Calculated properties

r2SCAN+rVV10 shifted to the HSE06 gap predicts that SiTe (C2) has a refractive index n (λ → ∞) of 3.24, an optical permittivity ε_opt of 10.5, a refractive index at 589 nm of 2.81, a long-wavelength birefringence of 0.269, a birefringence at a wavelength of 589 nm of 1.808 and an E_onset (direct absorption, α = 1/μm) of 1.21 eV.

r2SCAN shifted to the HSE06 gap predicts that K4IO5 (I4) has a refractive index n (λ → ∞) of 1.76, an optical permittivity ε_opt of 3.10, a refractive index at 589 nm of 1.69, a long-wavelength birefringence of 0.166, a birefringence at a wavelength of 589 nm of 0.100 and an E_onset (direct absorption, α = 1/μm) of 1.91 eV.

r2SCAN shifted to the HSE06 gap gives elpasolite Cs₂KYbF₆ a refractive index n (λ → ∞) of 1.40, an optical permittivity ε_opt of 1.96, a refractive index at 589 nm of 1.40, an Abbe number Vd of 160, an E_onset (direct absorption, α = 1/μm) of 9.09 eV and a calculated optical absorption onset relative to Eg of 2.30 eV.

r2SCAN+U shifted to the HSE06 gap gives MgMn₅Ti(PO₄)₆ (P1) a refractive index n (λ → ∞) of 1.78, an optical permittivity ε_opt of 3.19, a refractive index at 589 nm of 1.86, a long-wavelength birefringence of 0.089, a birefringence at a wavelength of 589 nm of 0.108 and an E_onset (direct absorption, α = 1/μm) of 1.71 eV.

r2SCAN+rVV10 shifted to the HSE06 gap gives C₆H₁₈Cl₂N₂O₂ (P1̄) a refractive index n (λ → ∞) of 1.61, an optical permittivity ε_opt of 2.59, a refractive index at 589 nm of 1.62, a long-wavelength birefringence of 0.018, a birefringence at a wavelength of 589 nm of 0.018 and an Abbe number Vd of 60.

r2SCAN shifted to the HSE06 gap predicts that MgBeSi2P4 (I-4) has a refractive index n (λ → ∞) of 2.86, an optical permittivity ε_opt of 8.17, a refractive index at 589 nm of 3.11, a long-wavelength birefringence of 0.032, a birefringence at a wavelength of 589 nm of 0.046 and an E_onset (direct absorption, α = 1/μm) of 2.79 eV.

r2SCAN shifted to the HSE06 gap with spin–orbit coupling predicts that Ca₂BiSbO₆ (R3) has a refractive index n (λ → ∞) of 2.10, an optical permittivity ε_opt of 4.42, a refractive index at 589 nm of 2.19, a long-wavelength birefringence of 0.030, a birefringence at a wavelength of 589 nm of 0.025 and an Abbe number Vd of 16.

r2SCAN+rVV10 shifted to the HSE06 gap gives C₂₄H₁₂F₈I₂N₆O₂ (P1̄) a refractive index n (λ → ∞) of 1.90, an optical permittivity ε_opt of 3.60, a refractive index at 589 nm of 2.01, a long-wavelength birefringence of 0.431, a birefringence at a wavelength of 589 nm of 0.534 and an E_onset (direct absorption, α = 1/μm) of 2.80 eV.

r2SCAN shifted to the HSE06 gap predicts that β-Li₃TaO₄ (C2/c) has a refractive index n (λ → ∞) of 1.91, an optical permittivity ε_opt of 3.63, a refractive index at 589 nm of 1.94, a long-wavelength birefringence of 0.033, a birefringence at a wavelength of 589 nm of 0.034 and an Abbe number Vd of 43.

r2SCAN+rVV10 shifted to the HSE06 gap predicts that h-BN has a refractive index n (λ → ∞) of 1.94, an optical permittivity ε_opt of 3.78, a refractive index at 589 nm of 1.99, a long-wavelength birefringence of 0.393, a birefringence at a wavelength of 589 nm of 0.430 and an Abbe number Vd of 32. When it is measured, the refractive index is 1.952 (3-coordinated, at 589 nm, mean over crystal directions), the electronic permittivity is 4.95 (hexagonal, along a) and the size of the birefringence is 0.9 (hexagonal layered (hBN), single crystal, at 250 nm, optically negative, imaging spectroscopic ellipsometry).

r2SCAN+rVV10 shifted to the HSE06 gap gives PuHI₂ (R3m) a refractive index n (λ → ∞) of 2.19, an optical permittivity ε_opt of 4.78, a refractive index at 589 nm of 2.27, a long-wavelength birefringence of 0.044, a birefringence at a wavelength of 589 nm of 0.088 and an Abbe number Vd of 16.

r2SCAN+U shifted to the HSE06 gap gives Ca₃Co₂Si₄O₁₄ (Cm) a refractive index n (λ → ∞) of 1.71, an optical permittivity ε_opt of 2.92, a refractive index at 589 nm of 1.75, a long-wavelength birefringence of 0.061, a birefringence at a wavelength of 589 nm of 0.078 and an Abbe number Vd of 21.

r2SCAN+rVV10 shifted to the HSE06 gap predicts that NaAcPo₂ (R3̄m) has a refractive index n (λ → ∞) of 2.73, an optical permittivity ε_opt of 7.43, a refractive index at 589 nm of 3.24, a long-wavelength birefringence of 0.113, a birefringence at a wavelength of 589 nm of 0.193 and an E_onset (direct absorption, α = 1/μm) of 2.39 eV.

r2SCAN shifted to the HSE06 gap gives AgBi(SO₄)₂ (R3̄) a refractive index n (λ → ∞) of 1.84, an optical permittivity ε_opt of 3.38, a refractive index at 589 nm of 1.87, a long-wavelength birefringence of 0.017, a birefringence at a wavelength of 589 nm of 0.019 and an Abbe number Vd of 43.

r2SCAN+rVV10 shifted to the HSE06 gap predicts that Cs₂ZnTiSe₄ (Fddd) has a refractive index n (λ → ∞) of 2.16, an optical permittivity ε_opt of 4.65, a refractive index at 589 nm of 2.29, a long-wavelength birefringence of 0.130, a birefringence at a wavelength of 589 nm of 0.176 and an Abbe number Vd of 10.

r2SCAN+rVV10 shifted to the HSE06 gap gives K₃Y₃ZrSe₈ (R3̄m) a refractive index n (λ → ∞) of 2.35, an optical permittivity ε_opt of 5.53, a refractive index at 589 nm of 2.58, a long-wavelength birefringence of 0.189, a birefringence at a wavelength of 589 nm of 0.307 and an E_onset (direct absorption, α = 1/μm) of 2.43 eV.